Benchmark for rutile MnF2 (P42/mnm)

Bulk modulus: calculated: RPBE 72.1 GPa; HSE06 90.6 GPa; r2SCAN 97 GPa; BLYP 80.8 GPa; PBEsol 94.26 GPa; r2SCAN+U 94 GPa; SevenNet-l3i5 (machine-learned potential) 77.91 GPa; revTPSS 89.4 GPa; PET-OMat, Reuss's bound at 300 K, on a structure that the potential relaxed and DFT didn't 77.5 GPa; PBE 85.48 GPa; PBEsol, Reuss's bound at 300 K, on the crystal relaxed again in that 89.6 GPa; vdW-DF3-opt2 92.3 GPa; PBE0 91.1 GPa; revPBE 74.2 GPa | experiment: 85 GPa (rutile, 298 K, pressure derivative fixed at 4.2, high-pressure X-ray diffraction); 88.3 GPa (ultrasonics); 88.47 GPa (rutile, 300 K, isothermal, Hill average of single-crystal constants, pulse ultrasonic); 89 GPa (rutile, ultrasonic)
C33: calculated: LAK 177 GPa; vdW-DF-cx 154 GPa; vdW-DF2 148 GPa; r2SCAN 168 GPa; PBE0 167 GPa; optB86b-vdW 156 GPa; LDA 176 GPa; rVV10 156 GPa; revTPSS 155 GPa; PBEsol 161 GPa; HSE06 167 GPa; r2SCAN0 180 GPa; AM05 154 GPa; PBE 150 GPa | experiment: 165.3 GPa (295 K, average of earlier room-temperature measurements); 169.1 GPa (single crystal, 200 K, ultrasonic velocity); 167.6 GPa (rutile, single crystal, resonance frequency)
Formation energy: calculated: rVV10 -2.438 eV/atom; HSE06 -2.92 eV/atom; PBE0 -2.933 eV/atom; r2SCAN+U+rVV10 -2.942 eV/atom; PET-OMATPES (a learned potential that was trained on r2SCAN), at its own relaxed structure and not DFT's -2.939 eV/atom; vdW-DF2 -2.691 eV/atom; LDA -2.247 eV/atom; optB88-vdW -2.529 eV/atom; revPBE -2.314 eV/atom; PBEsol -2.219 eV/atom; PBE -2.332 eV/atom; r2SCAN -2.892 eV/atom; r2SCAN+rVV10 -2.907 eV/atom; revTPSS -2.303 eV/atom | experiment: -190 kcal/mol, or -2.75 eV/atom (formation enthalpy, 298 K)
C11: calculated: PBE 97 GPa; vdW-DF2 95.8 GPa; r2SCAN+rVV10 105 GPa; HSE06 104 GPa; OFR2 106 GPa; r2SCANh 111 GPa; RPBE 84.8 GPa; optB88-vdW 103 GPa; vdW-DF3-opt2 104 GPa; PBEsol 106 GPa; r2SCAN 107 GPa; MS2 104 GPa; PBE0 105 GPa; LDA 119 GPa | experiment: 100.2 GPa (rutile, single crystal, resonance frequency); 103 GPa (rutile, single crystal, ultrasonic light diffraction); 102.4 GPa (rutile, single crystal, 300 K, ultrasonic velocity); 101.9 GPa (295 K, average of earlier room-temperature measurements)
C66: calculated: optB86b-vdW 66.4 GPa; r2SCAN 72.3 GPa; PBE0 70.1 GPa; r2SCAN+D4 73.7 GPa; MS2 67.8 GPa; PBE 61.4 GPa; LDA 74.1 GPa; r2SCAN+rVV10 74.7 GPa; PBE+U 62.5 GPa; LAK 74.2 GPa; PBEsol 66.7 GPa; vdW-DF2 61.4 GPa; HSEsol 75.1 GPa; HSE06 69.9 GPa | experiment: 67.7 GPa (rutile, single crystal, ultrasonic light diffraction); 69.7 GPa (295 K, average of earlier room-temperature measurements); 72.08 GPa (rutile, single crystal, 300 K, ultrasonic velocity); 74.42 GPa (single crystal, 200 K, ultrasonic velocity)
C12: calculated: revTPSS 81.5 GPa; BLYP 71.2 GPa; r2SCAN 89.4 GPa; HSE06 81.5 GPa; r2SCAN+U 86.2 GPa; LDA 103 GPa; r2SCAN+D4 92.7 GPa; optB88-vdW 85 GPa; OFR2 90.1 GPa; PBE0 81.7 GPa; vdW-DF2 78.3 GPa; PBE 74.8 GPa; PBEsol 85.7 GPa; HSEsol 90.2 GPa | experiment: 81.6 GPa (rutile, single crystal, ultrasonic light diffraction); 79.7 GPa (295 K, average of earlier room-temperature measurements); 79.5 GPa (rutile, single crystal, 300 K, ultrasonic velocity)